First-principles data

Within SevenNet-l3i5 (machine-learned potential), SbF3 in Fm-3m is found to have a mean atomic volume of 11.5 Å3/atom. In the lab, SbF3 (Ama2) shows a volume of 16.76 Å³/atom (diffraction).

CrMoN2 in Pmm2 was studied in GGA-PBEsol, where its incompressibility equals 374 GPa.